DFT results

At the hybrid DFT (HSE06) level, P substituting for Se in AgZn2GaSe4 in I-42m (1 in 16) shows a computed widest gap near the Fermi level of 1.635 eV and a computed gap between filled and empty levels of 0.000 eV. According to DFT (r2SCAN), tetragonal Ba<sub>2</sub>Sc<sub>2</sub>O<sub>5</sub> in P4/mmm has a computed widest gap near the Fermi level of 1.908 eV and a computed gap between filled and empty levels of 1.908 eV. According to HISS, monoclinic TiCl<sub>3</sub> in C2/c (remark: doubtful) has a computed widest gap near the Fermi level of 3.259 eV. At the LC-ωPBE level, monoclinic VH<sub>4</sub>O<sub>2</sub>Cl<sub>2</sub> in C2/m (remark: not the ground state) shows a computed widest gap near the Fermi level of 9.521 eV, a computed gap between filled and empty levels of 9.521 eV and a largest spin moment on one atom of 2.430 μB. According to DFT (LDA), a neutral Pb vacancy (site 3 of 4) in triclinic Pb<sub>8</sub>S<sub>4</sub>Se<sub>3</sub>Te in P-1 (32-atom host supercell) has a computed widest gap near the Fermi level of 0.646 eV and a computed gap between filled and empty levels of 0.000 eV. According to hybrid DFT (HSE06), a neutral Cd vacancy in monoclinic CdZn<sub>2</sub>O<sub>3</sub> in Cc (36-atom host supercell) has a computed widest gap near the Fermi level of 1.345 eV, a computed gap between filled and empty levels of 0.088 eV, a net spin moment of the cell of 2 μB and a largest spin moment on one atom of 0.444 μB. At the hybrid DFT (HSE06) level, S replacing Se (5-fold site) in orthorhombic SrYAgSe<sub>3</sub> in Cmcm (1 out of 18) shows a computed widest gap near the Fermi level of 2.220 eV and a computed gap between filled and empty levels of 2.220 eV. According to r2SCAN50, a neutral Ca-on-Sr antisite (site 1 of 2) in BaSr2CaSe4 in P2/m (32-atom cell) has a computed widest gap near the Fermi level of 5.345 eV and a computed gap between filled and empty levels of 5.345 eV. According to hybrid DFT (HSE06), tetragonal YScAs<sub>2</sub>O<sub>8</sub> in I-4m2 has a computed widest gap near the Fermi level of 5.939 eV and a computed gap between filled and empty levels of 5.939 eV. At the hybrid DFT (HSE06) level, Hg replacing Cd (site 3 of 3) in monoclinic Cd<sub>3</sub>Zn<sub>2</sub>S<sub>3</sub>Te<sub>2</sub> in Cm (1 out of 9) shows a computed widest gap near the Fermi level of 0.650 eV and a computed gap between filled and empty levels of 0.650 eV. According to DD-r2SCANH, Al replacing Sn in tetragonal SnS<sub>2</sub> in I-42d (1 out of 10) (remark: doubtful: the k-mesh, or the interpolation on it, may be too coarse) has a computed widest gap near the Fermi level of 2.775 eV and a largest spin moment on one atom of 0.058 μB. Experimentally, SnS2 (P-3m1) has a band gap of 2.2 eV (n-type). According to r2SCAN+D3(BJ)-ATM, Cu substituting for Sn in cubic BaSnO3 in Pm-3m (1 in 7) has a computed widest gap near the Fermi level of 1.184 eV and a computed gap between filled and empty levels of 0.000 eV. Experiment gives undoped BaSnO3 (perovskite, Pm-3m) a band gap of 3.1 eV. According to mBEEF, δ-SrSiO<sub>3</sub> has a computed widest gap near the Fermi level of 5.374 eV and a computed gap between filled and empty levels of 5.374 eV. At the hybrid DFT (HSE06) level, Au substituting for Zn in RbLiZnO2 in C2/m (1 in 6) (remark: doubtful) shows a computed widest gap near the Fermi level of 1.736 eV. At the r2SCAN+rVV10 level, Ge replacing Sn (site 1 of 4) in tetragonal Mg<sub>3</sub>Sn<sub>5</sub>O<sub>8</sub> in P4mm (1 out of 10) shows a computed widest gap near the Fermi level of 1.282 eV and a computed gap between filled and empty levels of 1.282 eV. According to DD-r2SCANH, Ta replacing Zr in triclinic ZrBr<sub>2</sub>I<sub>2</sub> in P-1 (1 out of 6) (remark: doubtful) has a computed widest gap near the Fermi level of 2.409 eV. According to hybrid DFT (HSE06), a neutral Ga vacancy in rhombohedral NbGaF<sub>6</sub> in R-3 (32-atom host supercell) (remark: doubtful) has a computed widest gap near the Fermi level of 3.332 eV, a net spin moment of the cell of 1 μB and a largest spin moment on one atom of 0.195 μB. According to DSH, Se substituting for Te in NbTeBr3 in P2/c (1 in 8) has a computed widest gap near the Fermi level of 2.089 eV and a computed gap between filled and empty levels of 2.089 eV. According to TM, La substituting for Ba in Ba2BiTaO6 in R-3 (1 in 8) has a computed widest gap near the Fermi level of 1.674 eV and a computed gap between filled and empty levels of 0.449 eV. Measurements on Ba2BiTaO6 (R-3) find a band gap of 3.2 eV (film, 40 nm, optical absorption). At the r2SCANh level, wolframite-type InVO4 in P2/c shows a computed widest gap near the Fermi level of 2.776 eV and a computed gap between filled and empty levels of 2.776 eV. According to DFT (r2SCAN), In replacing Hg in monoclinic Cd<sub>3</sub>HgS<sub>4</sub> in Pm (1 out of 4) has a computed widest gap near the Fermi level of 1.116 eV and a computed gap between filled and empty levels of 0.000 eV. According to hybrid DFT (HSE06), Sb replacing S (site 2 of 3) in orthorhombic Cu<sub>3</sub>PS<sub>4</sub> in Pmn2<sub>1</sub> (doped with 6.25% antimony) has a computed widest gap near the Fermi level of 1.126 eV and a computed gap between filled and empty levels of 0.000 eV. At the DFT (LDA) level, a neutral Pb-on-Sn antisite in Sr2PbSnO6 in P21/c (40-atom cell) shows a computed widest gap near the Fermi level of 1.039 eV and a computed gap between filled and empty levels of 1.039 eV. At the hybrid DFT (HSE06) level, a neutral B vacancy (site 2 of 3) in ScAl2B3N6 in Cm (36-atom cell) (remark: doubtful) shows a computed widest gap near the Fermi level of 2.174 eV.